First-principles data

## ZrSSe (P21/m)
PET-OMat-S (machine-learned potential) results
remark: doubtful: it includes the strain energy of another functional's geometry
formation energy: -1.44 eV per atom

## Li₃InN₂ (No. 141)
PBEsol results
lowest optical phonon at the zone centre (negative if imaginary): -205.2 cm⁻¹

## Sr₂TiRuO₆ (No. 123), +2.4% biaxial strain parallel to (100), zero out-of-plane strain
PET-OMat-S (machine-learned potential) results
energy relative to the unstrained cell: 15.96 meV/atom
mean in-plane stress, positive in tension: 8.175 GPa

## wurtzite CdS, +2.4% (0001) biaxial strain
TPSS results
calculated band gap: 1.35 eV
measured: unstrained CdS (greenockite, P63mc): band gap = 2.4 eV

## Ti₂ZrMoS₈ (No. 12)
PBEsol results
density: 3.941 g/cm³
mean distance to the nearest neighbour: 2.420 Å
lattice constant a: 11.47 Å
lattice constant b: 6.836 Å
lattice constant c: 6.873 Å
β of the conventional cell: 122.5 °

## SiGe (No. 8)
HSE06 results
calculated smallest direct gap: 1.155 eV

## Ge₃Si (No. 156), -3% (0001) biaxial strain
SevenNet-0 (machine-learned potential) results
energy relative to the unstrained cell: 13.13 meV/atom
mean in-plane stress, positive in tension: -3.194 GPa

## Ba₃In₂O₆ (No. 139), +2.4% strain along [001], no Poisson relaxation
LDA results
calculated smallest direct gap: 1.435 eV

## Hf₅S₃Se₇ (No. 156)
rev-vdW-DF2 results
formation energy: -1.46 eV per atom

## MnPtAgAl (No. 216)
LDA results
formation energy: -0.25 eV per atom

## InVO₄ (No. 141), keeping the LuVO₄ lattice
PBEsol results
mean electronic relative permittivity: 4.885
long-wavelength refractive index (mean over directions): 2.210
birefringence (extraordinary less ordinary index): 0.136

## WMoSe4, sheet, +1.2% biaxial strain in its plane
PBEsol results
mean distance to the nearest neighbour: 2.526 Å
height between the outermost atoms: 3.309 Å
shortest distance from Mo to its first shell of neighbours: 2.525 Å
longest distance from Mo to its first shell of neighbours: 2.530 Å

## Sr₂TiFeO₆ (No. 225), uniaxial strain ε = +3% along [110]
vdW-DF2 results
remark: doubtful
density of states within about 0.2 eV of the Fermi level: 0.206 states/eV per atom
spin polarisation near the Fermi level: 47.56 %
largest spin moment on one atom: 3.152 μB

## baddeleyite (ZrO₂), +0.8% (100) biaxial strain
PBE results
volume: 12.2 Å³ per atom
measured: unstrained ZrO2 (P21/c): volume = 11.73 Å³/atom (298 K, diffraction)

## InBNSb (No. 160)
PBEsol results
density of states within about 0.2 eV of the Fermi level: 0.129 states/eV per atom

## rutile SnO₂ (No. 136), uniaxial strain ε = -2% along [001]
LDA results
energy relative to the unstrained cell: 5.037 meV/atom
uniaxial stress, positive in tension: -6.958 GPa